{"compound": "ZnV2O6 (zinc vanadium oxide)", "space_group": "Amm2", "system": "at 8 GPa", "method": "DFT-PBEsol", "remark": "without LO-TO splitting", "top zone-centre optical mode [cm^-1]": 1064, "lab value": "ZnV2O6 (C2/m) at ambient pressure: highest zone-centre phonon 914 cm⁻¹ (powder, Raman)"}
{"compound": "Co-Ni-Pt-Ga compound Co4NiPtGa6", "space_group": "I4/mmm", "system": "at 15 GPa", "method": "DFT-PBEsol", "remark": "without LO-TO splitting", "top zone-centre optical mode [cm^-1]": 326}
{"compound": "Ca2AuO2Br", "space_group": "R-3m", "method": "DFT (LDA)", "remark": "without LO-TO splitting", "top zone-centre optical mode [cm^-1]": 612}
{"compound": "MgCd4O5 (magnesium cadmium oxide)", "space_group": "I4/m", "system": "+2% biaxial strain in the (100) plane, other dimensions held", "method": "SevenNet-0 (machine-learned potential)", "remark": "without LO-TO splitting", "top zone-centre optical mode [cm^-1]": 390}
{"compound": "Ruddlesden-Popper Ba2O4Zr", "space_group": "I4/mmm", "method": "DFT-PBEsol", "remark": "without LO-TO splitting", "top zone-centre optical mode [cm^-1]": 531}
{"compound": "AlB2 (aluminum boride)", "space_group": "P6/mmm", "method": "DFT (r2SCAN)", "remark": "without LO-TO splitting", "top zone-centre optical mode [cm^-1]": 1003, "lab value": "highest zone-centre phonon 980 cm⁻¹ (hexagonal AlB2-type, Raman scattering)"}
{"compound": "Ti-Ni-Cu-Al compound TiNiCuAl", "space_group": "F-43m", "system": "at 4 GPa", "method": "DFT-PBEsol", "remark": "without LO-TO splitting", "top zone-centre optical mode [cm^-1]": 325}
{"compound": "Lu-Al-Sn compound LuAlSn", "space_group": "P-6m2", "method": "DFT-PBEsol", "remark": "without LO-TO splitting", "top zone-centre optical mode [cm^-1]": 248}
{"compound": "Sn2Pb2SSe2Te", "space_group": "Pmm2", "method": "DFT-PBEsol", "remark": "without LO-TO splitting", "top zone-centre optical mode [cm^-1]": 182}
{"compound": "Ti6PdPt", "space_group": "Pm-3", "system": "+2.25% biaxial strain in the (110) plane", "method": "HISS", "remark": "without LO-TO splitting", "top zone-centre optical mode [cm^-1]": 309}
{"compound": "TiMoCSi", "space_group": "Pmm2", "method": "PET-MAD-S 1.6 (machine-learned potential)", "remark": "without LO-TO splitting", "top zone-centre optical mode [cm^-1]": 747}
{"compound": "CsTiO6I", "space_group": "P312", "method": "r2SCAN+D3(BJ)", "remark": "without LO-TO splitting", "top zone-centre optical mode [cm^-1]": 696}
{"compound": "MoS5SeTi2", "space_group": "P3m1", "method": "GFN1-xTB (tight binding)", "remark": "doubtful: it relaxed to a cell whose proportions differ from the given one's by over 8%; without LO-TO splitting", "top zone-centre optical mode [cm^-1]": 335}
{"compound": "BaVO2H", "space_group": "P4/mmm", "method": "hybrid DFT (HSE06)", "remark": "without LO-TO splitting", "top zone-centre optical mode [cm^-1]": 1017}
{"compound": "InAl4SbAs4", "space_group": "Imm2", "method": "DFT-PBEsol", "remark": "without LO-TO splitting", "top zone-centre optical mode [cm^-1]": 364}
{"compound": "TiNi2Si (titanium nickel silicide)", "space_group": "P63/mmc", "method": "PET-OMat-S (machine-learned potential)", "remark": "without LO-TO splitting", "top zone-centre optical mode [cm^-1]": 389}
{"compound": "hexagonal O3Y2", "space_group": "P-3m1", "method": "GAM", "remark": "without LO-TO splitting", "top zone-centre optical mode [cm^-1]": 465, "lab value": "O3Y2 (Ia-3): highest zone-centre phonon 592 cm⁻¹ (powder, Raman)"}
{"compound": "Ge3Si5", "space_group": "R3m", "system": "on the lattice of Sn3Si5", "method": "DFT (r2SCAN)", "remark": "without LO-TO splitting", "top zone-centre optical mode [cm^-1]": 403}
{"compound": "alpha-F2Kr", "method": "SevenNet-0+D3(BJ) (machine-learned potential)", "remark": "without LO-TO splitting", "top zone-centre optical mode [cm^-1]": 478}
{"compound": "greenockite (CdS)", "system": "-1% uniaxial strain along [11-20]", "method": "DFT-PBEsol", "remark": "without LO-TO splitting", "top zone-centre optical mode [cm^-1]": 297, "lab value": "CdS (F-43m): highest zone-centre phonon 246 cm⁻¹ (film, 4.1 nm, 100 K, in situ resonant Raman)"}
{"compound": "V-Mo-Cr compound V2MoCr", "space_group": "F-43m", "system": "+3% biaxial strain in the (001) plane, other dimensions held", "method": "DFT-PBEsol", "remark": "without LO-TO splitting", "top zone-centre optical mode [cm^-1]": 284}
{"compound": "Cu-Sn-Bi compound CuSnBi", "space_group": "F-43m", "system": "at 3 GPa", "method": "PET-OMAD-S (machine-learned potential)", "remark": "without LO-TO splitting", "top zone-centre optical mode [cm^-1]": 122}
{"compound": "AgCl6Cs2Sb double perovskite", "space_group": "Fm-3m", "method": "DFT-PBEsol", "remark": "without LO-TO splitting", "top zone-centre optical mode [cm^-1]": 269, "lab value": "highest zone-centre phonon 288 cm⁻¹ (powder, Raman)"}
{"compound": "AgAlSnSe4 (silver aluminum tin selenide)", "space_group": "I-4", "method": "DFT (r2SCAN)", "remark": "without LO-TO splitting", "top zone-centre optical mode [cm^-1]": 363}